{"formula": "Al3AgSc4", "sg": "Pmmm", "case": "neutral v_Sc defect (next to 2 Ag and 6 Al), periodic cell with 32 atoms", "xc": "GGA-PBEsol", "average DOS within approximately ±0.4 eV of the Fermi level [states/eV per atom]": 0.703}
{"formula": "δ-MoN", "sg": "P63mc", "xc": "BLYP", "average DOS within approximately ±0.4 eV of the Fermi level [states/eV per atom]": 0.390}
{"formula": "NiAs-type PtSn", "sg": "P63/mmc", "case": "Fe substituting for Pt, 1 in 16", "xc": "vdW-DF-cx", "average DOS within approximately ±0.4 eV of the Fermi level [states/eV per atom]": 0.411, "spin polarisation of the electronic states near the Fermi level [%]": -11.39, "maximum site-projected spin moment [Bohr magnetons]": 2.261}
{"formula": "AlZn2Ag4", "sg": "Cmmm", "case": "Sn_Al defect, substituted fraction x = 1/4", "xc": "GGA-PBEsol", "average DOS within approximately ±0.4 eV of the Fermi level [states/eV per atom]": 0.279}
{"formula": "Ti2RhSi2", "sg": "P4/mbm", "case": "neutral Si-on-Rh antisite, 30-atom cell", "xc": "MS-PBEl", "average DOS within approximately ±0.4 eV of the Fermi level [states/eV per atom]": 0.604}
{"formula": "TlFe2S3", "sg": "Cmcm", "case": "neutral v_S defect (4-fold site), periodic cell with 24 atoms", "xc": "WC", "average DOS within approximately ±0.4 eV of the Fermi level [states/eV per atom]": 0.878, "spin polarisation of the electronic states near the Fermi level [%]": 10.11, "maximum site-projected spin moment [Bohr magnetons]": 2.379}
{"formula": "B2 CoFe", "sg": "Pm-3m", "lab value": "ordered moment = 3 μB (CuZn type, for Fe, ordered state)", "xc": "LAK", "average DOS within approximately ±0.4 eV of the Fermi level [states/eV per atom]": 0.347, "spin polarisation of the electronic states near the Fermi level [%]": -30.51, "maximum site-projected spin moment [Bohr magnetons]": 3.104}
{"formula": "AlYGe", "sg": "I4/mmm", "case": "Cd_Al defect, substituted fraction x = 1/10", "xc": "r2SCAN meta-GGA", "average DOS within approximately ±0.4 eV of the Fermi level [states/eV per atom]": 0.374}
{"formula": "NbTi4HfN6", "sg": "P4mm", "case": "neutral Ti_Nb defect, periodic cell with 48 atoms", "xc": "TM", "average DOS within approximately ±0.4 eV of the Fermi level [states/eV per atom]": 0.416}
{"formula": "Mn2RuZnN", "sg": "P4/mmm", "xc": "optB88-vdW", "average DOS within approximately ±0.4 eV of the Fermi level [states/eV per atom]": 0.696, "maximum site-projected spin moment [Bohr magnetons]": 2.190}
{"formula": "In8Mg3Ca3", "sg": "C2/m", "case": "neutral v_Mg defect (next to 4 In and 4 Mg), periodic cell with 28 atoms", "xc": "r2SCAN+SOC", "average DOS within approximately ±0.4 eV of the Fermi level [states/eV per atom]": 0.337}
{"formula": "Al4Fe5Si", "sg": "P4/mmm", "case": "neutral v_Si defect, periodic cell with 40 atoms", "xc": "r2SCAN meta-GGA", "average DOS within approximately ±0.4 eV of the Fermi level [states/eV per atom]": 0.843, "spin polarisation of the electronic states near the Fermi level [%]": -58.43, "total magnetic moment per cell [Bohr magnetons]": 18.94, "maximum site-projected spin moment [Bohr magnetons]": 1.491}
{"formula": "Sn3Au", "sg": "C2", "case": "neutral Sn_Au defect, periodic cell with 32 atoms", "xc": "r2SCAN meta-GGA", "average DOS within approximately ±0.4 eV of the Fermi level [states/eV per atom]": 0.426}
{"formula": "Ni4PtCo2Fe", "sg": "Pmmm", "case": "Zn_Fe defect, substituted fraction x = 1/4", "xc": "r2SCAN meta-GGA", "average DOS within approximately ±0.4 eV of the Fermi level [states/eV per atom]": 0.787, "spin polarisation of the electronic states near the Fermi level [%]": -64.03, "total magnetic moment per cell [Bohr magnetons]": 36.31, "maximum site-projected spin moment [Bohr magnetons]": 2.967}
{"formula": "Pt6CrY", "sg": "P4/mmm", "case": "Au_Pt defect (next to 8 Pt and 4 Y), substituted fraction x = 1/24", "xc": "GGA-PBEsol", "average DOS within approximately ±0.4 eV of the Fermi level [states/eV per atom]": 0.913, "spin polarisation of the electronic states near the Fermi level [%]": 47.75, "total magnetic moment per cell [Bohr magnetons]": 9.105, "maximum site-projected spin moment [Bohr magnetons]": 2.616}
{"formula": "Al2Cu3CoTi2", "sg": "Pm", "case": "neutral v_Ti defect (next to 4 Al, 6 Cu and 4 Ti), periodic cell with 32 atoms", "xc": "HSE06 hybrid DFT", "average DOS within approximately ±0.4 eV of the Fermi level [states/eV per atom]": 0.403}
{"formula": "4Hb-tantalum disulfide", "xc": "r2SCAN+D3(BJ)", "average DOS within approximately ±0.4 eV of the Fermi level [states/eV per atom]": 0.512}
{"formula": "L12 SnNi3", "sg": "Pm-3m", "case": "Ti_Sn defect, 12.5% Ti substitution", "xc": "r2SCAN meta-GGA", "average DOS within approximately ±0.4 eV of the Fermi level [states/eV per atom]": 0.736}
{"formula": "SnNbTi2", "sg": "Ama2", "case": "neutral Sn_Ti defect (site 2 of 2), periodic cell with 32 atoms", "xc": "r2SCAN meta-GGA", "average DOS within approximately ±0.4 eV of the Fermi level [states/eV per atom]": 1.111}
{"formula": "HfTiCN", "sg": "P4/mmm", "case": "neutral v_Ti defect, periodic cell with 32 atoms", "xc": "r2SCAN meta-GGA", "average DOS within approximately ±0.4 eV of the Fermi level [states/eV per atom]": 0.213}
{"formula": "Mn6ZrGe6", "sg": "P6/mmm", "lab value": "ordered moment = 2.06 μB (for Mn, 300 K, neutron powder diffraction)", "xc": "GGA-PBEsol", "average DOS within approximately ±0.4 eV of the Fermi level [states/eV per atom]": 0.592, "spin polarisation of the electronic states near the Fermi level [%]": 6.40, "maximum site-projected spin moment [Bohr magnetons]": 1.997}
{"formula": "IrMoTiZr", "sg": "F-43m", "case": "Hf_Ti defect, substituted fraction x = 1/8", "xc": "GGA-PBEsol", "average DOS within approximately ±0.4 eV of the Fermi level [states/eV per atom]": 0.751}
{"formula": "cubic niobium carbide", "xc": "mBEEF", "average DOS within approximately ±0.4 eV of the Fermi level [states/eV per atom]": 0.363}
{"formula": "RhIr3", "sg": "P4/mmm", "xc": "r2SCAN meta-GGA", "average DOS within approximately ±0.4 eV of the Fermi level [states/eV per atom]": 0.978}